Compound; Symmetry; System; Functional; Volume [Å³/atom]; observed
PdSe; P63/mmc; -; PBEsol; 18; PdSe (P42/mbc): volume = 19.50 Å³/atom (153 K, diffraction)
cubic LaZn; #221; at p = 4 GPa; r²SCAN; 25; LaZn (Pm-3m) at ambient pressure: volume = 26.37 Å³/atom (diffraction)
TiTa3; Cmmm; -; PBE; 18; -
B2 PdBe; Pm-3m; -; PBE; 11; volume = 11.13 Å³/atom (diffraction)
tetragonal SrCu₂As₂; #139; -; PBEsol; 18; -
cubic potassium auride oxide (K₃AuO); #221; biaxially strained by -1.5% in the (001) plane; PBEsol+D3; 26; unstrained K3AuO (Pm-3m): volume = 28.78 Å³/atom (diffraction)
Ta; Im-3m; at 12 GPa; r²SCAN; 17; Ta (Im-3m) at ambient pressure: volume = 18.06 Å³/atom (diffraction)
zinc-blende CdTe; F-43m; -; PBEsol; 34; volume = 34.01 Å³/atom (diffraction)